Simulation summary

Compound  Space group  Case  Functional  Remark  Result  measured
Cd2Sn3ZnO6  Cm, monoclinic  -  r²SCANh  -  calculated widest gap near the Fermi level 0.669 eV; calculated gap between filled and empty levels 0.537 eV  -
InGa3Al2As6  P1, triclinic  Li_i^{0} defect, 36 atoms/cell  HSE06  -  calculated widest gap near the Fermi level 1.579 eV; calculated gap between filled and empty levels 0.000 eV  -
γ-TaNO  -  Ge_Ta defect (next to 3 N and 3 O), 1 of 12 replaced  HISS  -  calculated widest gap near the Fermi level 2.546 eV; calculated gap between filled and empty levels 2.546 eV; net spin moment of the cell 1 μB; largest spin moment on one atom 0.650 μB  undoped TaNO (C2/m): optical gap 2.15 eV (roughly, at an unstated temperature)
Ba3Ti2SnO9  P-3m1, trigonal  O_i^{0} defect, 30 atoms/cell  r²SCAN0  -  calculated widest gap near the Fermi level 5.069 eV; calculated gap between filled and empty levels 5.069 eV  -
Sr2B2S5  P1, triclinic  B_S^{0} defect (site 3 of 5), 36 atoms/cell  r2SCAN  -  calculated widest gap near the Fermi level 1.086 eV; calculated gap between filled and empty levels 1.086 eV  -
ScAlO3 perovskite  Pnma  -  WC  -  calculated widest gap near the Fermi level 4.699 eV; calculated gap between filled and empty levels 4.699 eV  -
M-type LuTaO4  -  Sb on the Lu site, on 1 of 4 sublattice sites  HISS  -  calculated widest gap near the Fermi level 4.406 eV; calculated gap between filled and empty levels 4.406 eV  -
fluorite CaF2  -  -  LDA  -  calculated widest gap near the Fermi level 6.975 eV; calculated gap between filled and empty levels 6.975 eV  band gap 11.8 eV
NaScP2S6  Fdd2  I substituting for S (site 2 of 3), 1 in 24  PBEsol  -  calculated widest gap near the Fermi level 1.170 eV; calculated gap between filled and empty levels 0.359 eV  -
MgTe  R3m, rhombohedral  Cl_Te defect (site 3 of 3), 1 of 12 replaced  LDA  -  calculated widest gap near the Fermi level 1.730 eV; calculated gap between filled and empty levels 0.000 eV  undoped MgTe (F-43m): band gap 3.6 eV
tetragonal WO3  P4/ncc, tetragonal  Pd_W defect, 1 of 8 replaced  r2SCAN  -  calculated widest gap near the Fermi level 0.695 eV; calculated gap between filled and empty levels 0.000 eV  WO3 (P21/c): band gap 2.7 eV (n-type)
chalcopyrite ZnSiAs2  -  -  GW (G0W0 from HSE06)  -  calculated widest gap near the Fermi level 1.605 eV; calculated gap between filled and empty levels 1.605 eV  band gap 1.74 eV (chalcopyrite, 298 K, pseudodirect)
rocksalt KBr  -  Xe_i^{0} defect, 54 atoms/cell  r2SCAN  -  calculated widest gap near the Fermi level 4.093 eV; calculated gap between filled and empty levels 4.093 eV  undoped KBr (Fm-3m): optical gap 6.7 eV (lowest absorption peak)
Ga6AlN7  Cm, monoclinic  -  HSE06  -  calculated widest gap near the Fermi level 3.309 eV; calculated gap between filled and empty levels 3.309 eV  -
MgCd2Zn3Se6  Cm, monoclinic  Cl_Se defect (next to 3 Cd and 1 Zn), x_Cl = 5.56%  HSE06  -  calculated widest gap near the Fermi level 1.968 eV; calculated gap between filled and empty levels 0.000 eV  -
NaP2SbS6  P21  -  HSE06  -  calculated widest gap near the Fermi level 3.115 eV; calculated gap between filled and empty levels 3.115 eV  -
ordered Cd0.75Zn0.25S0.125Se0.875  P3m1, trigonal  S_i^{0} defect, 48 atoms/cell  HSE06  -  calculated widest gap near the Fermi level 1.436 eV; calculated gap between filled and empty levels 1.436 eV  -
K3B6O10Cl  R3m, rhombohedral  -  HSE06  -  calculated widest gap near the Fermi level 6.913 eV; calculated gap between filled and empty levels 6.913 eV  -
RbKPtTe2  Imm2, orthorhombic  V_Rb^{0} defect, 40 atoms/cell  LC-ωPBE  doubtful  calculated widest gap near the Fermi level 3.310 eV; calculated gap between filled and empty levels 3.310 eV; net spin moment of the cell 1 μB  -
Sc3AlN4  Pmmm  -  r2SCAN  -  calculated widest gap near the Fermi level 0.700 eV; calculated gap between filled and empty levels 0.700 eV  -
AuAlS2  R-3m  neutral Au vacancy, 64-atom cell  WC  -  calculated widest gap near the Fermi level 1.460 eV; calculated gap between filled and empty levels 0.000 eV  -
rhombohedral Zn2GeO4  -  Bi_Ge defect, 1 of 6 replaced  HSE06  doubtful  calculated widest gap near the Fermi level 1.303 eV  undoped Zn2GeO4 (R-3): band gap 4.4 eV (powder, diffuse reflectance)
ordered In0.2Ga0.2Al0.6Sb  Imm2, orthorhombic  -  LDA  -  calculated widest gap near the Fermi level 0.503 eV; calculated gap between filled and empty levels 0.503 eV  -
Ba2AlNbO6  Fm-3m, cubic  Mo_Nb defect, 1 of 4 replaced  HSE06  -  calculated widest gap near the Fermi level 1.855 eV; calculated gap between filled and empty levels 1.567 eV; net spin moment of the cell 1 μB; largest spin moment on one atom 0.812 μB  -
BaIrSbO6  P312, trigonal  H_i^{0} defect, 27 atoms/cell  ωB97X  doubtful  calculated widest gap near the Fermi level 6.253 eV  -
SrTa2O6  Pnma  K substituting for Sr, 1 in 4  r2SCAN  -  calculated widest gap near the Fermi level 3.243 eV; calculated gap between filled and empty levels 0.280 eV  undoped SrTa2O6 (Pnma): band gap 4.4 eV (powder, diffuse-reflection absorption spectroscopy)
CuC3NH4I  -  V_H^{0} defect (site 4 of 4) in a sheet, 40 atoms/cell  HSE06  doubtful  calculated widest gap near the Fermi level 1.305 eV  -
ordered GeS0.375Te0.625  Cm, monoclinic  V_Te^{0} defect (site 3 of 3), 32 atoms/cell  r²SCAN0  doubtful  calculated widest gap near the Fermi level 1.368 eV; calculated gap between filled and empty levels 1.368 eV  -
akimotoite (MgSiO3)  -  W_Si defect, 1 of 8 replaced  HSE06  -  calculated widest gap near the Fermi level 3.332 eV; calculated gap between filled and empty levels 1.757 eV; net spin moment of the cell 2 μB; largest spin moment on one atom 1.545 μB  undoped MgSiO3 (enstatite, Pbca): band gap 8.8 eV (300 K, normal-incidence specular reflectance)
Mg2Cd4Se3Te3  Cm  -  HSE06  -  calculated widest gap near the Fermi level 1.492 eV; calculated gap between filled and empty levels 1.492 eV  -
Ga3SiCN3  Pm, monoclinic  V_C^{0} defect, 32 atoms/cell  LDA  doubtful: the moment doesn't fit the electron count, so bands are partly filled on this k-mesh  calculated widest gap near the Fermi level 1.808 eV; calculated gap between filled and empty levels 0.000 eV  -
In2Al5Sb7  I-4m2, tetragonal  -  LDA  -  calculated widest gap near the Fermi level 0.710 eV; calculated gap between filled and empty levels 0.710 eV  -